Computed values

When Zn2SSe [P63mc] (+1% (0001) biaxial strain) is calculated with PBE+D3(BJ), the calculated bandgap is 1.33 eV. We ran DFT (PBE) on MgGeN2 [P3m1] and found that its bulk modulus B0 is 127 GPa. When GaBP2 [P3m1] (+1.6% biaxial strain in the (0001) plane) is calculated with PET-OMat-S (machine-learned potential), the mean atomic volume is 16.5 Å³/atom. When PdPtSe2 [R3m] is calculated with optB88-vdW, the heat of formation is -0.17 eV/atom. We ran r2SCAN+D3(BJ) on Na2Nb2O3Se3 [R3] (on the lattice of Na2Nb2O3S3) and found that its calculated bandgap is 0.60 eV. When IrCuAl6 [P-6m2] is calculated with PET-MAD-S 1.6 (machine-learned potential), the bulk modulus B0 is 119 GPa. We ran GW (G0W0 from PBE) on SnSiC2 [P3m1] (-1.5% biaxial strain in the (0001) plane) and found that its calculated minimum vertical band gap is 3.005 eV. We ran SevenNet-l3i5 (machine-learned potential) on InGaAlN3 [P3m1] (+3.6% uniaxial strain along [11-20]) and found that its mean atomic volume is 12.9 Å³/atom. We ran DFT (PBE) on TiNbCN [P3m1] and found that its N(E) within ~0.2 eV of EF is 0.750 states/eV per atom and its avg. Fermi velocity vF is 2.388 10⁵ m/s. When LiNi3Cu3Sn [Amm2] is calculated with SevenNet-0 (machine-learned potential) (remark: without LO-TO splitting), the maximum zone-center phonon frequency (no LO-TO splitting) is 369 cm^-1. When Pb2TiMnO6 [Fm-3m] is calculated with DFT (PBEsol) (remark: not the ground state), the heat of formation is -1.95 eV/atom. When K2NaV3O9 [Pm] is calculated with r2SCAN meta-GGA, the largest on-site spin moment is 0.000 Bohr magnetons. We ran DFT (PBEsol) on InCuO [P2/c] (+3% [100] uniaxial strain) and found that its mean atomic volume is 17.0 Å³/atom. When InB7N8 [Imm2] is calculated with PBE+D3(BJ), the mean atomic volume is 10.3 Å³/atom. We ran SCAN on HfTi2VO8 [Cmmm] (+1.6% (010) biaxial strain) and found that its magnetization M is 0.08 μB/atom. We ran MACE-MPA-0 (machine-learned potential) on GaAl2Sb2As [Imm2] and found that its mean atomic volume is 27.7 Å³/atom. In the lab, LiNiO2 (R-3m) shows a formation enthalpy of -593.2 kJ/mol, or -1.537 eV/atom (powder, 298 K, high-temperature oxide melt drop solution calorimetry). When spinel-type LiNiO2 is calculated with r2SCAN meta-GGA (remark: doubtful: it includes the strain energy of another functional's geometry), the heat of formation is -1.56 eV/atom. We ran optB88-vdW on GeSnN2 [R-3m] and found that its second-order elastic constant C44 is 56.12 GPa, its Voigt-Reuss-Hill Poisson ratio ν_VRH is 0.266, its longitudinal wave velocity of the polycrystalline aggregate is 5.778 km s⁻¹, its transverse elastic wave velocity in the polycrystal is 3.261 km s⁻¹ and its Debye temperature derived from elastic moduli is 451.6 K. We ran DFT (PBE) on a two-dimensional structure of AlN and found that its harmonic mean of the directional hole effective masses is 1.490 m₀. When Al2O3 [Pnnm] is calculated with DFT (PBE), the average electron effective mass is 0.45 m₀. When Sn3SeTe2 [P-3m1] (under an applied pressure of 2 GPa) is calculated with DFT (PBEsol), the min. optical phonon freq. at Γ (imag. as negative) is 54.23 cm^-1. We ran WC on γ-TiAl (in the TiGa lattice) (remark: without LO-TO splitting) and found that its maximum zone-center phonon frequency (no LO-TO splitting) is 344 cm^-1. We ran DFT (PBE) on Mg3HgSTe3 [Pmm2] (+0.5% [100] uniaxial strain) and found that its average electron effective mass is 0.16 m₀. Measurements on NbN (Fm-3m) find a density of 8.4 g/cm³ (fcc, 298 K) and a = 4.42 Å (rock salt). When NbN [Fm-3m] is calculated with DFT (PBEsol), the density ρ is 8.464 g/cm³, the a-axis lattice constant is 4.378 Å and the avg. NN distance at the Nb site (6 neighbors) is 2.189 Å. We ran DFT (PBEsol) on In3Al4P3As4 [R3m] (-0.8% biaxial strain in the (0001) plane) (remark: doubtful) and found that its average electron effective mass is 0.09 m₀. When InBAsSb [R3m] is calculated with DFT (PBE), the avg. Fermi velocity vF is 9.533 10⁵ m/s. When TaNbW2C2N2 [Pmm2] is calculated with DFT (PBE), the N(E) within ~0.2 eV of EF is 0.137 states/eV per atom. In the lab, TbP (Fm-3m) shows an ordered moment of 6.2 μB (for Tb). When TbP [I4/mmm] is calculated with DFT (PBE), the largest on-site spin moment is 5.781 Bohr magnetons. When Ge3Hf3N8 [R3] is calculated with DFT (PBE), the average electron effective mass is 0.32 m₀. Experimentally, unstrained SrZrO3 (Pnma) has a volume of 13.79 Å³/atom (diffraction). When SrZrO3 [Imma] (-2.4% (001) biaxial strain) is calculated with PET-OMat-S+D3(BJ) (machine-learned potential), the mean atomic volume is 13.5 Å³/atom. We ran LDA+U on BiRuO3 [R3m] (in the BiAlO3 lattice) (remark: doubtful) and found that its largest on-site spin moment is 0.000 Bohr magnetons. We ran DFT-LDA on AgBiO2 [P4mm] (remark: doubtful: the cell is unstable against strain in DFT) and found that its second-order elastic constant C11 is 84.81 GPa, its second-order elastic constant C12 is 158.7 GPa, its second-order elastic constant C13 is 51.85 GPa, its second-order elastic constant C33 is 63.15 GPa and its second-order elastic constant C44 is 13.57 GPa.